First-principles data

HgTe (P3221) was studied in GGA-PBEsol, where its calculated smallest direct gap equals 0.513 eV. As measured, HgTe (F-43m) has a band gap of 0 eV (a semimetal, at an unstated temperature).
Within PBEsol+DMFT, La3LuCo4Sn2 (Amm2) (at 4.5 GPa) is found to have a calculated band gap of 0.00 eV.
Within AM05, Sc2PdAg (Fm-3m, No. 225) is found to have a density of states within about 0.2 eV of the Fermi level of 0.826 states/eV per atom and a mean Fermi velocity of 4.567 10⁵ m/s.
Within GGA-PBEsol, Sc8Co4SnSb3 (Cm, No. 8) is found to have a volume of 18.5 Å³ per atom.
Pt2CoNiGe2 (P-4m2, No. 115) (on the lattice of Pt2NiPdGe2) was studied in DFT-LDA, where its density of states within about 0.2 eV of the Fermi level equals 0.500 states/eV per atom.
HCl (Pnma) was studied in DFT-LDA, where its hole mass (harmonic mean over directions) equals 1.187 m_e.
Within GGA-PBEsol, BaTi2O5 (C2/m, No. 12) (at 8 GPa) is found to have a hole mass (harmonic mean over directions) of 2.504 m_e.
Within r²SCAN+D3(BJ), Mo3S4Se2 (Cm, No. 8) (at 2 GPa) (remark: doubtful) is found to have an electron effective mass of 0.61 electron masses.
Within GGA-PBEsol, Cd2ZnC10N4O8H14Cl4 (P-1, No. 2) is found to have a formation energy of -0.67 eV per atom.
AgAlO2 (P6_3/mmc, No. 194) was studied in GGA-PBEsol, where its volume equals 11.0 Å³ per atom. Measurements on it find a volume of 11.09 Å³/atom (diffraction).
Within MACE-MPA-0 (machine-learned potential), Hf3CoNi2Si3 (P3m1, No. 156) (remark: without LO-TO splitting) is found to have a highest zone-center phonon of 313 cm⁻¹.
Within GGA-PBEsol, Mg3PbH2 (Cmcm) is found to have an elastic Debye temperature of 276.0 K.
InCoS2 (P6_3/mmc, No. 194) was studied in GGA-PBEsol, where its formation energy equals -0.42 eV per atom.
Within HSE06 hybrid DFT, La4AsP2Se (P2/m, No. 10) is found to have a volume of 28.1 Å³ per atom.
Within r²SCAN+SOC, Bi2SbSe4 (Imma, No. 74) (on the lattice of Bi2SbTe4) is found to have a density of states within about 0.4 eV of the Fermi level of 0.380 states/eV per atom.
Within r2SCAN meta-GGA, HfTiZr2O2 (P1) (at 3 GPa) is found to have a volume of 14.7 Å³ per atom.
Within GGA-PBEsol, CaVIrGe2 (I-4m2) is found to have a formation energy of -0.52 eV per atom.
Ba2TiNbO6 (P4/mmm, No. 123) was studied in r2SCAN meta-GGA, where its density of states within about 0.2 eV of the Fermi level equals 0.231 states/eV per atom.
Within DFT-LDA, Co2ZrSi2 (I4/mmm, No. 139) (-3% uniaxial strain along [100]) is found to have a volume of 12.7 Å³ per atom.
Co4As4Te3Se (R3) (on the lattice of Ir4As4Te3Se) was studied in HSE06 hybrid DFT, where its mean distance to the nearest neighbour equals 2.508 Å and its mean distance from the Co site to its 6 nearest neighbours equals 2.543 Å.
Cr8Co (I4/mmm) (-2.4% uniaxial strain along [100]) was studied in GGA-PBEsol, where its density of states within about 0.2 eV of the Fermi level equals 1.006 states/eV per atom, its spin polarisation near the Fermi level equals 12.91 %, its largest spin moment on one atom equals 1.260 μB, its energy relative to the unstrained cell equals 7.458 meV/atom and its uniaxial stress, positive in tension equals -8.912 GPa.
Within HSE06 hybrid DFT, CsVN2 (Fd-3m, No. 227) (-1% uniaxial strain along [110]) is found to have a volume of 17.7 Å³ per atom.
Within MACE-MPA-0 (machine-learned potential), In3AsSb2 (P-3m1, No. 164) (P3m1 order with 33% unlike pairs) (remark: doubtful: a label or description may not fit the structure that was computed) is found to have a volume of 26.9 Å³ per atom.
Within rVV10, HfNbSe2Te2 (Cm) is found to have a density of states within about 0.2 eV of the Fermi level of 0.537 states/eV per atom, a shear modulus (Hill average) of 21.43 GPa, a Young's modulus (Hill average) of 53.25 GPa and a Poisson's ratio (Hill average) of 0.242.